Calculated properties

optB88-vdW run on SrGaAlS4 in P4/nbm finished: theoretical E_gap = 2.98 eV
GW (G0W0@PBE) run on Ag2In2SeS3 in C2, +1% biaxial strain in the (001) plane finished: theoretical E_gap = 0.99 eV
SCAN+rVV10 run on ZrSnS3Te in P3m1 finished: theoretical E_gap = 0.00 eV
r2SCAN+SOC run on LaNiO3 in Imma finished: theoretical E_gap = 0.00 eV [measured: LaNiO3 (R-3c): band gap 0 eV (a metal, no gap)]
r2SCAN meta-GGA run on TiAlSe in P4/nmm, with the lattice vectors of ZrAlSe finished: theoretical E_gap = 0.00 eV
DFT (PBEsol) run on wurtzite cadmium monosulfide in P63mc, uniaxial strain ε = +2% along [11-20] finished: theoretical E_gap = 1.04 eV [measured: unstrained CdS (P63mc): band gap 2.42 eV (bulk)]
DFT-LDA run on PtNi5 in Cmmm, with the lattice vectors of CoNi5 finished: theoretical E_gap = 0.00 eV
HSE06 hybrid DFT run on Al5P2AsBi2 in I-4m2 finished: theoretical E_gap = 0.91 eV